We ran DFT (r2SCAN) on TiP-type ZrAs (P63/mmc) (started as P63/mmc) and found that its computed band gap is 0.00 eV. When it is measured, the band gap is 0 eV (metallic, no gap).
We ran hybrid DFT (HSE06) on rhombohedral Hf₂ZnN (R3̄m) ((0001) biaxial strain, ε = +1.2%) and found that its volume is 15.8 Å^3/atom.
When rhombohedral NaRuF₆ (R3̄) ((0001) biaxial strain, ε = +1%) is calculated with DFT (PBEsol) (remark: doubtful: two programs disagree under PBEsol), the lowest zone-center optical phonon frequency (negative if imaginary) is 37.89 cm⁻¹.
We ran DFT (r2SCAN) on orthorhombic Mo₃Ag (Immm) and found that its room-temperature resistivity is 35.8 uOhm cm.
When trigonal GaAl₃N₄ (P3m1) (under an applied pressure of 5 GPa) is calculated with DFT (r2SCAN) (remark: without LO-TO splitting), the ω_max(Γ) is 855 cm⁻¹.
We ran r²SCAN+rVV10 on monoclinic Ga₂Al₂BiSb₃ (C2) and found that its hole conductivity effective mass (directional harmonic mean) is 0.101 m0 and its mixing energy relative to GaAlBi₂ and GaAlSb₂ in the I4̄2d structure is 3.344 meV per atom.
We ran PET-MAD-S 1.6 (machine-learned potential) on monoclinic Ca₄Cu₂SbAsBi₂ (Cm) and found that its shear modulus (VRH average) is 21.21 GPa, its Young's modulus (Voigt–Reuss–Hill average) is 54.31 GPa, its Voigt-Reuss-Hill Poisson ratio ν_VRH is 0.281, its longitudinal sound velocity v_l (polycrystalline) is 3.510 km s⁻¹, its v_t (polycrystal) is 1.938 km s⁻¹ and its θ_D from the mean sound velocity is 215.6 K.
When In2GaN3 (P-3m1) (at 10 GPa) is calculated with DD-r²SCANH, the computed band gap is 1.99 eV.
We ran DFT (r2SCAN) on zinc-blende PbTe (F-43m) and found that its unit-cell parameter a is 7.284 Å, its volumetric mass density is 5.753 g/cm3, its mean nearest-neighbour distance is 3.154 Å and its mean separation ⟨d⟩ between lead and its 4 closest neighbors is 3.154 Å. Measurements on PbTe (altaite, Fm-3m) find a density of 8.16 g/cm³ (293 K).
When beta-cristobalite silicon dioxide (I4̄2d) is calculated with DFT (PBEsol), the volume is 15.3 Å^3/atom. When SiO2 (P3221) is measured, the volume is 12.55 Å³/atom (diffraction).
When rhombohedral Li₇TaO₆ (R3) (+2.4% [0001] uniaxial strain, lateral dimensions fixed) is calculated with DFT (PBEsol), the strain energy is 2.868 meV per atom and the axial stress under uniaxial loading (tensile positive) is 4.079 GPa.
When trigonal GaB₂P₃ (P3m1) is calculated with vdW-DF3-opt2, the shear modulus (VRH average) is 97.66 GPa, the Young's modulus (Voigt–Reuss–Hill average) is 231.3 GPa, the second-order elastic constant C11 is 251.3 GPa, the second-order elastic constant C12 is 49.18 GPa, the second-order elastic constant C13 is 46.72 GPa and the second-order elastic constant C33 is 315.0 GPa.
We ran MACE-MPA-0+D3(BJ) (machine-learned potential) on Sb2SSeTe (P21/m) (+3% biaxial strain in the (010) plane) and found that its lowest zone-center optical phonon frequency (negative if imaginary) is 49.89 cm⁻¹.
We ran r²SCAN+D3(BJ) on rhombohedral Ga₃AsSe₃Te₃ (R3m) and found that its volumetric mass density is 6.134 g/cm3, its mean nearest-neighbour distance is 2.672 Å, its unit-cell parameter a is 3.836 Å, its c is 57.59 Å and its Ga-site bond length averaged over the 6 nearest neighbours is 2.711 Å.
We ran DFT (r2SCAN) on rhombohedral BaSrHf₂O₆ (R3) (remark: doubtful) and found that its hole conductivity effective mass (directional harmonic mean) is 2.533 m0.
We ran DFT (PBEsol) on tetragonal Rb₂NaZnF₆ (I4/mmm) (same cell size and shape as K₂NaZnF₆) and found that its lowest zone-center optical phonon frequency (negative if imaginary) is 87.71 cm⁻¹.
We ran hybrid DFT (HSE06) on trigonal InAl₃P₃Bi (P3m1) and found that its formation energy per atom is -0.36 eV per atom.
We ran OFR2 on orthorhombic NiCuGa (Amm2) and found that its volume is 13.8 Å^3/atom.
We ran MACE-MPA-0 (machine-learned potential) on rhombohedral NaBiHf₂O₆ (R3) (uniaxial strain ε = +1% along [112̄0]) and found that its volume is 13.8 Å^3/atom.
When tetragonal Mg₄NbO₅ (I4/m) is calculated with MACE-MPA-0 (machine-learned potential), the formation energy per atom is -2.40 eV per atom.
When Ga2AlB2N5 (Imm2) (at 6 GPa) is calculated with r²SCAN+rVV10, the lowest zone-center optical phonon frequency (negative if imaginary) is 156.8 cm⁻¹.
When trigonal MgZnSe₂ (P3m1) is calculated with MVS, the hole conductivity effective mass (directional harmonic mean) is 0.494 m0.
When tetragonal NaGaVO₄ (I4̄) is calculated with MACE-MPA-0 (machine-learned potential), the volume is 16.0 Å^3/atom.
When cubic Cs₂SrCdCl₆ (Fm3̄m) ((110) biaxial strain, ε = -1.6%) is calculated with hybrid DFT (HSE06), the volume is 32.4 Å^3/atom.